Formula & Space group & Case & Theory & Remark & Result & observed \\
\hline
intermetallic Np$_2$Ni$_2$In & P4/mbm & - & rVV10 & not the ground state & magnetization M 1.40 μB/atom & - \\
cobalt hafnium silicide (Co$_2$Hf$_3$Si$_4$) & C2/m & - & HSE & doubtful: it includes the strain energy of another functional's geometry & ΔE$_f$ -0.67 eV/atom & - \\
intermetallic Ni$_4$Au$_3$ & I4/mmm & - & GGA-PBEsol & - & magnetization M 0.29 μB/atom & - \\
CV$_2$ & P$\bar{3}$m1 & point defect O$_{C}$, 1 in 9 & r²SCAN & - & substitution energy E$_{sub}$ -2.50 eV & - \\
CuGdOSe & P4/nmm & - & GGA-PBEsol & - & unit-cell parameter a 3.876 Å; c 8.570 Å; density 8.145 g/cm³; average nearest-neighbor distance 2.366 Å; shortest interatomic contact 2.256 Å & a = 3.927 Å \\
zirconium titanium selenide (ZrTi$_2$Se$_6$) & C2/m & 2D form, 1 layer & r2SCAN+D3(BJ) & - & electron affinity 5.41 eV & - \\
(001) intermetallic Ta$_5$W$_6$Mo surface & Immm & 20.3 Å film & r²SCAN & - & γ$_{surf}$ 3.14 J/m^2 & - \\
intermetallic Sc$_2$Cu$_2$Bi & P4/mbm & - & LDA & doubtful: it includes the strain energy of another functional's geometry & ΔE$_f$ -0.34 eV/atom & - \\
intermetallic YNiCuZn & R3m & point defect Ni$_{Y}^{×}$, 32-atom cell & LDA & - & electronic density of states near the Fermi level (within about 0.4 eV) 0.596 states/eV per atom & - \\
TiPd2 & I4/mmm & - & WC & - & electronic density of states near the Fermi level (within about 0.4 eV) 0.656 states/eV per atom & - \\
MnTe2S6 & C2/m & neutral S vacancy (next to 1 Mn), 27-atom cell, from the pure elements & BEEF-vdW & doubtful: it includes the strain energy of another functional's geometry & formation energy 0.73 eV & - \\
magnesium mercury sulfide (Mg$_2$HgS$_3$) & Fdd2 & point defect Ga$_{Hg}$, 1 in 4 & HSE & - & theoretical widest gap in the density of states around E$_F$ 2.457 eV; theoretical energy of the lowest unoccupied state relative to the highest occupied state 0.000 eV & - \\
intermetallic CaPtGa & P$\bar{6}$m2 & - & r²SCAN & - & electronic density of states near the Fermi level (within about 0.4 eV) 0.523 states/eV per atom & - \\
magnesium tin oxide (MgSn$_7$O$_8$) & Amm2 & 2D form, 1 layer & rev-vdW-DF2 & - & theoretical energy gap 2.57 eV & - \\
(001) LiPoO$_2$Br surface & P2$_1$/m & 14.3 Å film & HISS & - & electron affinity 3.68 eV & - \\
SrMg2PtGe & I4mm & (100) surface, 4.4 Å film & optB86b-vdW & - & vacuum work function 2.81 eV & - \\